Computed values

Within PET-OMat-S (machine-learned potential), LaPdIn2Si (space group I4mm) is found to have a lowest Γ-point phonon frequency excluding acoustic modes (imaginary reported as negative) of 72.19 cm-1. C18H10Br2N2O4 (space group P21/c) was studied in r2SCAN+D3(BJ), where its average volume per atom equals 11.0 Å3/atom. Measurements on it find a volume of 11.16 Å³/atom (300 K, diffraction). Be1 Hg2 Te3 (space group P-3m1, #164) was studied in HSE06, where its DOS near E_F (about ±0.2 eV) equals 0.447 states/eV per atom. Within r2SCAN, Cd4 S3 Se2 Zn1 (space group R3m, #160) is found to have a D_calc of 4.995 g/cc, a mean nearest-neighbour distance of 2.521 Å, a unit-cell parameter a of 4.160 Å, a cell length c of 51.18 Å and an avg. NN distance at the Zn site (4 neighbors) of 2.496 Å. Within PBEsol, As2 B2 C2 La3 (space group C2/m, #12) is found to have a DOS near E_F (about ±0.2 eV) of 0.287 states/eV per atom. Within PET-OMat-S (machine-learned potential), CaRuC (space group P4/nmm) is found to have a lowest Γ-point phonon frequency excluding acoustic modes (imaginary reported as negative) of 78.91 cm-1. Within PBEsol, CdZn2S3 (space group P3m1) (remark: without LO-TO splitting) is found to have a maximum zone-center phonon frequency (no LO-TO splitting) of 338 cm-1. F2 Fe1 Sn2 Te2 (space group P-4m2, #115) was studied in HSE06 (remark: doubtful: the cell isn't fully relaxed), where its net spin moment equals 0.00 Bohr magnetons per atom. Br2 I1 Sc1 (space group C2/m, #12) (-2.4% isotropic strain within the (001) plane) was studied in HSE06+D3, where its unit-cell parameter a equals 6.604 Å, its b-axis lattice constant equals 11.97 Å, its cell length c equals 6.997 Å, its D_calc equals 4.106 g/cc, its mean nearest-neighbour distance equals 2.692 Å and its shortest bond length from I to its first coordination sphere equals 2.863 Å. Within TM, RbBrF (space group I4/mmm) (on the lattice of RbClF) is found to have a CBM effective mass of 1.07 mₑ. Co1 Fe4 Nb1 (space group F-43m, #216) was studied in GAM (remark: doubtful), where its heat of formation equals 0.10 eV per atom. Ag1 Li3 Sc4 Se8 (space group P-3m1, #164) was studied in PBEsol, where its D_calc equals 4.830 g/cc, its mean nearest-neighbour distance equals 2.703 Å, its unit-cell parameter a equals 7.593 Å, its cell length c equals 6.474 Å and its avg. NN distance at the Sc site (6 neighbors) equals 2.691 Å. Cu1 Ge2 Mg4 Pd1 (space group P-6m2, #187) (uniaxial [1-100] strain of +1%) was studied in WC, where its DOS near E_F (about ±0.2 eV) equals 0.343 states/eV per atom. Mn2 Nb1 W1 (space group P4/mmm, #123) (ordered, space group P4/mmm, 33% unlike pairs) was studied in MACE-MPA-0 (machine-learned potential), where its average volume per atom equals 13.9 Å3/atom. Ag1 Al5 Ni1 Rh1 (space group P3m1, #156) was studied in r2SCAN, where its calculated band gap E_g equals 0.00 eV. cubic stannic oxide (space group Pa-3, #205) was studied in MACE-MPA-0 (machine-learned potential), where its average volume per atom equals 11.4 Å3/atom. As measured, SnO2 (P42/mnm) has a volume of 11.91 Å³/atom (diffraction). Pb3 S3 Se1 Zn1 (space group R3m, #160) was studied in r2SCAN, where its calculated smallest valence-to-conduction band gap at the same k-point equals 0.757 eV. Within PBEsol, Ag3 In1 Se2 (space group R32, #155) (constrained to the Ag3AuSe2 lattice) is found to have a calculated band gap E_g of 0.00 eV. Pb5HgSe6 (space group C2/m) was studied in GFN1-xTB (tight binding), where its average volume per atom equals 25.5 Å3/atom. Within PET-OMAD-S (machine-learned potential), Zn2GeTe4 (space group I-42m) is found to have an average volume per atom of 29.7 Å3/atom. W2Mo2SeTe7 (space group P3m1) (-1% uniaxial strain along [1-100]) was studied in rev-vdW-DF2 (remark: doubtful), where its CBM effective mass equals 0.84 mₑ. Within PBEsol, Be1 Hg4 S2 Se3 (space group Imm2, #44) (pressure: 1 GPa) is found to have an average volume per atom of 24.4 Å3/atom. InGa3AlSb5 (space group Cm) was studied in LDA, where its heat of formation equals -0.11 eV per atom. C4H10N2O4 (space group P2_12_12_1, #19) (-0.5% isotropic strain within the (001) plane) was studied in HSE06+D3, where its maximum first-shell bond length around hydrogen equals 1.093 Å. Ga2 In1 Se2 Te1 (space group P3m1, #156) (+1% isotropic strain within the (0001) plane) was studied in r2SCAN+D3(BJ), where its energy relative to the unstrained structure equals 1.528 meV per atom and its mean in-plane stress σ_∥ (positive = tensile) equals 0.922 GPa. Within optB88-vdW, Se6 Ta1 Ti2 (space group C2/m, #12) is found to have a calculated band gap E_g of 0.00 eV. Au1 Ni2 (space group P-3m1, #164) was studied in PBEsol, where its C12 equals 170.6 GPa, its C13 equals 132.8 GPa, its C33 equals 299.8 GPa, its C44 equals 64.87 GPa, its maximum local spin moment equals 0.617 μB and its Poisson's ratio from the Hill-averaged bulk and shear moduli equals 0.357. Si4 Ti3 V2 (space group P2_1/c, #14) (-0.75% isotropic strain within the (001) plane) was studied in r2SCAN, where its maximum first-shell bond length around vanadium equals 2.721 Å and its strain along the (001) plane normal equals 0.358 %. Within r2SCAN, Hf1 O8 Ti3 (space group Cm, #8) (-1% isotropic strain within the (100) plane) is found to have a maximum first-shell bond length around hafnium of 2.145 Å and a strain along the (100) plane normal of 1.456 %. Within AM05, Cl6 Cs1 Hg1 Tl1 (space group P312, #149) (uniaxial [11-20] strain of +3%) is found to have a calculated smallest valence-to-conduction band gap at the same k-point of 2.096 eV. Ni7 Pt5 (space group Cm, #8) was studied in PBEsol, where its avg. NN distance at the Ni site (12 neighbors) equals 2.580 Å. Bi2 Ni9 Zn1 (space group P4/mmm, #123) was studied in MS0, where its DOS near E_F (about ±0.4 eV) equals 0.579 states/eV per atom, its DOS spin polarization near E_F equals -20.92 % and its maximum local spin moment equals 0.740 μB.